SbPO4 (P21/m): calculated and measured properties

### Highest zone-center phonon (calculated without LO-TO splitting)
| source | value | notes |
|---|---|---|
| hybrid DFT (HSE06) | 1124 cm⁻¹ | calculated |
| r²SCAN+rVV10 | 1105 cm⁻¹ | calculated |
| lab | 1053 cm⁻¹ | monoclinic layered, powder, 300 K, Raman scattering |

### Bulk modulus
| source | value | notes |
|---|---|---|
| r²SCAN+rVV10 | 46 GPa | calculated |
| lab | 36 GPa | monoclinic layered, 300 K, high-pressure powder XRD |

### Density
| source | value | notes |
|---|---|---|
| r²SCAN+D4 | 4.42 g/cm³ | calculated |
| hybrid DFT (HSE06) | 4.1 g/cm³ | calculated |
| vdW-DF-cx | 4.46 g/cm³ | calculated |
| r²SCAN+U | 4.29 g/cm³ | calculated |
| HSE06+D3 | 4.49 g/cm³ | calculated |
| vdW-DF3-opt2 | 4.43 g/cm³ | calculated |
| DFT (PBEsol) | 4.415 g/cm³ | calculated |
| rev-vdW-DF2 | 4.38 g/cm³ | calculated |
| PBE+D3(BJ) | 4.428 g/cm³ | calculated |
| r²SCAN+D3(BJ) | 4.484 g/cm³ | calculated |
| DFT (r2SCAN) | 4.29 g/cm³ | calculated |
| r²SCAN+rVV10 | 4.46 g/cm³ | calculated |
| DFT (PBE) | 4.01 g/cm³ | calculated |
| BEEF-vdW | 4 g/cm³ | calculated |
| lab | 4.45 g/cm³ | X-ray density |